Computed values

formula & symmetry & system & theory & remark & result & expt. \\
\hline
monoclinic V$_{2}$MoTaC$_{2}$ & Pm, no. 6 & - & HSE06 & - & density of states within about 0.4 eV of the Fermi energy 0.372 states/eV per atom & - \\
hexagonal ZrHfCSe & P$\bar{6}$m2, no. 187 & - & N12 & - & atomic volume 15.4 Å3/atom & - \\
tetragonal Ru$_{2}$Al$_{2}$Cu & P4/m, no. 83 & (1,1) superlattice & r2SCAN & - & theoretical density 8.068 g/cm³; average distance from each atom to its closest neighbor 2.536 Å; cell parameter a 6.562 Å; unit-cell edge length c 3.055 Å; average distance from Al to its 12 nearest neighbors 2.691 Å; average distance from Ru to its 12 nearest neighbors 2.693 Å & - \\
Sc2Ru & P4/mmm & - & vdW-DF-cx & - & computed band gap E$_{g}$ 0.00 eV & - \\
chalcopyrite MgSiSb$_{2}$ & - & - & r2SCAN & - & atomic volume 30.2 Å3/atom & - \\
orthorhombic CdZnPt$_{4}$Ca$_{4}$ & Pmmm, no. 47 & (1,1) superlattice & TM & - & density of states within about 0.4 eV of the Fermi energy 0.394 states/eV per atom & - \\
orthorhombic Ni$_{3}$Ti$_{2}$ & Cmcm, no. 63 & - & r2SCAN & - & E$_{f}$ -0.42 eV/atom & - \\
orthorhombic Ir$_{4}$SiGe & Pmc2$_{1}$, no. 26 & (1,1) superlattice & r2SCAN & - & atomic volume 13.9 Å3/atom & - \\
tetragonal Ag$_{2}$Zn$_{2}$FeHf & P$\bar{4}$m2, no. 115 & (2,2) superlattice & PBEsol & - & E$_{f}$ 0.12 eV/atom & - \\
tetragonal Ru$_{3}$WTi$_{2}$Ta$_{2}$ & P4/mmm, no. 123 & (4,4) superlattice & OFR2 & - & E$_{f}$ -0.43 eV/atom & - \\
rhombohedral WV$_{3}$Zr$_{2}$ & R$\bar{3}$m, no. 166 & - & r2SCAN & - & density of states within about 0.4 eV of the Fermi energy 1.363 states/eV per atom & - \\
orthorhombic AuAg & Pbcm, no. 57 & (2,2) superlattice & SevenNet-l3i5 (machine-learned potential) & - & bulk modulus K 112 GPa & - \\
SrCaPd4Al2 & P21/m & 2 + 2 superlattice & r2SCAN & - & theoretical density 5.975 g/cm³; average distance from each atom to its closest neighbor 2.690 Å; cell parameter a 5.850 Å; unit-cell parameter b 4.304 Å; unit-cell edge length c 13.41 Å; conventional-cell β 90.00 deg & - \\
SnMgSi$_{2}$O$_{6}$ & - & 2D slab, parallel-stacked bilayer, Sn on top of Mg & r2SCAN+D3(BJ) & - & binding energy per unit area between the two layers 0.363 J/m² & - \\
chalcopyrite CuInSe2 & I-42d & - & HSE06 & - & computed band gap E$_{g}$ 0.77 eV & band gap = 1.0 eV (chalcopyrite, direct) \\
Au & Im-3m & - & WC & - & density of states within about 0.4 eV of the Fermi energy 0.285 states/eV per atom & - \\
SnNi$_{2}$Te$_{2}$ & - & 2D slab, 2L, θ = 180°, Te atop Te & LDA & - & work function Φ 5.08 eV & - \\
hexagonal NbScC$_{2}$ & P6$_{3}$/mmc, no. 194 & - & r2SCAN & - & atomic volume 11.8 Å3/atom & - \\
cubic Zn$_{2}$Au & Fm$\bar{3}$m, no. 225 & - & SevenNet-0 (machine-learned potential) & - & E$_{f}$ -0.18 eV/atom & - \\
monoclinic NbAs$_{2}$ & C2/m, no. 12 & - & r2SCAN & - & atomic volume 18.2 Å3/atom & volume = 18.01 Å³/atom (295 K, diffraction) \\
orthorhombic SnAg$_{3}$ & - & - & LDA & - & density of states within about 0.4 eV of the Fermi energy 0.269 states/eV per atom & - \\
δ1-MoN & - & - & r2SCAN & - & E$_{f}$ -0.41 eV/atom & MoN (phase not stated): formation enthalpy = -17 kcal/mol \\
orthorhombic Co$_{2}$Fe$_{4}$SiGe & Pmn2$_{1}$, no. 31 & (2,2) superlattice & PET-OMat-S (machine-learned potential) & - & isotropic shear modulus μ (Hill approximation) 91.64 GPa; Hill-averaged Young's modulus 240.8 GPa; polycrystalline Poisson's ratio ν (Hill average) 0.314; speed of sound (longitudinal, polycrystalline) 6.468 km s⁻¹; transverse wave speed c$_{T}$ in a polycrystalline solid 3.370 km s⁻¹; Debye temperature from elastic wave velocities 499.3 K & - \\
Nd2InTl & P4/mmm & - & PBEsol+SOC & - & density of states within about 0.4 eV of the Fermi energy 3.213 states/eV per atom; max. atomic spin moment m$_{s}$ 3.220 μB; maximum on-site orbital magnetic moment (absolute value) 2.297 μB & - \\
AgAuC2O6 & R32 & 2 + 2 superlattice & SevenNet-l3i5 (machine-learned potential) & - & E$_{f}$ -0.74 eV/atom & - \\
MoO2 & R3m & - & HSE06 & - & computed band gap E$_{g}$ 1.12 eV & - \\
orthorhombic YMg$_{5}$ & Cmmm, no. 65 & - & vdW-DF-cx & doubtful: it includes the strain energy of another functional's geometry & E$_{f}$ -0.04 eV/atom & - \\
tetragonal Ag$_{4}$CaBaGe$_{4}$ & P4/mmm, no. 123 & (1,1) superlattice & MGGAC & - & density of states within about 0.4 eV of the Fermi energy 0.324 states/eV per atom & - \\
trigonal Sn$_{4}$Ni$_{2}$Au$_{2}$PdCu & P3m1, no. 156 & (1,1) superlattice & LAK & doubtful: it includes the strain energy of another functional's geometry & E$_{f}$ 0.00 eV/atom & - \\
tetragonal Zr$_{6}$PbCd & P4/nmm, no. 129 & (2,2) superlattice & BLYP & doubtful: it includes the strain energy of another functional's geometry & E$_{f}$ -0.05 eV/atom & - \\
Zr2PtCo3Si4 & P-4m2 & - & HISS & - & atomic volume 13.5 Å3/atom & - \\
tetragonal GaCuCoRu & P4mm, no. 99 & - & PBEsol+DMFT & - & largest local d moment surviving at long times in the paramagnet 0.607 μB; max. d-shell μ$_{inst}$ 1.527 μB; quasiparticle mass enhancement 1/Z 1.696 & - \\